DFT results

compound	symmetry	system	method	remark	E_form [eV per atom]	expt.
Pt3 S2 Se4	#12	-	PBE+D3(BJ)	-	-0.40	-
Ge3 Si5 Sn4	#8	-	DFT (LDA)	-	0.18	-
HfTaNb₄N₆ (hafnium tantalum niobium nitride)	#156	-	DFT-PBE	-	-1.10	-
TiIrPd2Si4	Pm	-	DFT-PBE	doubtful: it includes the strain energy of another functional's geometry	-0.46	-
MgCoO₂ (magnesium cobalt oxide)	#123	-	DFT-PBEsol	-	-1.56	-
As3 In6 P1 Sb2	#8	-	DFT-PBEsol	-	-0.02	-
Sr₂HfZrO₆ (strontium hafnium zirconium oxide)	#123	-	DFT-PBE	-	-3.27	-
Cr6Fe16Si7	Fm-3m	-	DFT-PBE	-	-0.09	-
Sc₃GaN₄ (scandium gallium nitride)	#123	-	DFT-PBE	-	-1.40	-
PbSi5C6	Cm	-	PET-OMAD-S+D3(BJ) (machine-learned potential)	-	0.11	-
C1 Mo1 N1 Ta1	#160	-	rVV10	doubtful: it includes the strain energy of another functional's geometry	-0.41	-
Ga2 Ge1 O7 Si1	#8	-	revPBE	doubtful: it includes the strain energy of another functional's geometry	-1.84	-
Li₆CaCl₈ (lithium calcium chloride)	#225	-	SevenNet-0 (machine-learned potential)	-	-1.97	-
AgCuIn	P3m1	-	DFT-r2SCAN	doubtful: it includes the strain energy of another functional's geometry	0.10	-
KInTe₂ (potassium indium telluride)	#140	-	DFT-PBEsol	doubtful: it includes the strain energy of another functional's geometry	-0.66	-
WTi₂ZrN₄ (tungsten titanium zirconium nitride)	#10	-	DFT-PBEsol	-	-1.48	-
Ta₂I (tantalum iodide)	#12	-	DFT-PBEsol	-	0.38	-
Pb₂ZrSnO₆ (lead zirconium tin oxide)	#225	-	SevenNet-0 (machine-learned potential)	-	-1.94	-
TiV2NbO8	Cmm2	-	LAK	doubtful: it includes the strain energy of another functional's geometry	-2.93	-
Ag2 P1 Se1	#166	-	PBE+D3	-	0.16	-
YV₂F₁₁ (yttrium vanadium fluoride)	#140	-	PBE+U	-	-3.39	-
CdAl₂Se₄ (cadmium aluminum selenide)	#227	-	PBEsol+D3(BJ)	doubtful: it includes the strain energy of another functional's geometry	-0.71	-
Cd1 Mn1 S1 Se1	#160	-	AM05	not the ground state	-0.39	-
Hf2TaNbC4	I4/mmm	-	PET-OMAD-S (machine-learned potential)	-	-0.87	-
Ge2 Si2 Ta1 Zr1	#5	-	MACE-MPA-0 (machine-learned potential)	-	-0.40	-
Cd₅ZnO₆ (cadmium zinc oxide)	#38	-	MACE-MPA-0 (machine-learned potential)	-	-1.18	-
RhO₂ (rhodium oxide)	#225	-	DFT-PBE	-	-0.49	RhO2 (P42/mnm): formation enthalpy -245 kJ/mol (extrapolated from measurements at 850 to 1,050 K, at 298 K, from a solid-state electrochemical cell's emf)
GaSe	-	sheet	PET-OMat-S (machine-learned potential)	-	-0.59	-
Ge2 S5 Sb1 Sc1	#156	-	rev-vdW-DF2	-	-0.81	-
Cd2 S3 Te1 Zn2	#156	-	optB88-vdW	-	-0.67	-
CuBiO2	P4mm	-	SevenNet-l3i5 (machine-learned potential)	-	-0.73	-
Co2Ni2SnSi7	Fmm2	-	DFT-r2SCAN	-	-0.29	-